First-principles data

formula & symmetry & system & functional & remark & volume [Å³ per atom] & experiment \\
\hline
TiC₂ & No. 191 & - & PET-OMat-S (machine-learned potential) & doubtful: it relaxed to a cell whose proportions differ from the given one's by over 8% & 8.5 & - \\
Al₄Ga₃As₇ & No. 160 & R3m ordering, 14% unlike pairs & PET-OMat-S (machine-learned potential) & - & 23.7 & - \\
PbSe & No. 194 & - & MACE-MPA-0 (machine-learned potential) & - & 37.0 & PbSe (Fm-3m): volume 28.71 Å³/atom (diffraction) \\
Pd₂SiO₄ & No. 227 & - & GGA-PBEsol & - & 10.9 & - \\
Sn3Ge5 & Pm & - & vdW-DF-cx & - & 28.2 & - \\
ordered In₀.₈₇₅Ga₀.₁₂₅As & No. 6 & -1.5% (001) biaxial strain & LDA & - & 26.3 & - \\
AlBN₂ & No. 156 & -1.5% (0001) biaxial strain & r²SCAN & - & 8.0 & - \\
Te-I & - & - & PET-MAD-S 1.6 (machine-learned potential) & - & 36.5 & volume 33.77 Å³/atom (diffraction) \\
LaGdO₂Te & No. 156 & - & MACE-MPA-0 (machine-learned potential) & - & 21.3 & - \\
CaMnO₃ & No. 194 & - & r²SCAN & not the ground state & 11.1 & - \\
PdNi₂ & No. 164 & ε_[0001] = +2%, uniaxial & PET-OMat-S (machine-learned potential) & - & 12.6 & - \\
YCuSe₂ & No. 14 & -3% (100) biaxial strain & GGA-PBEsol & - & 19.7 & - \\
PbSnO₃ & No. 99 & - & PET-OMAD-S (machine-learned potential) & - & 13.7 & PbSnO3 (Fd-3m): volume 15.39 Å³/atom (diffraction) \\
Sb2AlP3 & P-3m1 & - & LDA & - & 19.4 & - \\
Mo₂NbGe₆ & No. 21 & - & PET-OMat-S (machine-learned potential) & - & 15.8 & - \\
Hf₃CN₂ & No. 12 & - & GGA-PBEsol & - & 11.6 & - \\
beta-Si₃N₄ & - & at a pressure of 5 GPa & GGA-PBEsol & - & 10.3 & Si3N4 (P63/m) at ambient pressure: volume 10.39 Å³/atom (200 K, diffraction) \\
B₄N₃As & No. 25 & -0.5% (100) biaxial strain & GFN1-xTB (tight binding) & - & 7.6 & - \\
Mg₃Pb₃Zn₂S₈ & No. 12 & - & GGA-PBEsol & doubtful: the cell isn't fully relaxed & 20.9 & - \\
ordered NbWSe₃.₅Te₀.₅ & No. 8 & +1.5% (100) biaxial strain & PBE+D3(BJ) & - & 21.5 & - \\
ordered Hf₀.₂₅Ti₀.₂₅Zr₀.₅S₂ & No. 21 & - & GFN1-xTB (tight binding) & - & 23.2 & - \\
Y3Au4 & R-3 & - & r²SCAN & - & 22.3 & - \\
CoPd₃Ni₂ & No. 38 & +2% (001) biaxial strain & MACE-MPA-0 (machine-learned potential) & - & 13.7 & - \\
SnSi₂ & No. 119 & +0.8% (110) biaxial strain & r²SCAN & - & 24.9 & - \\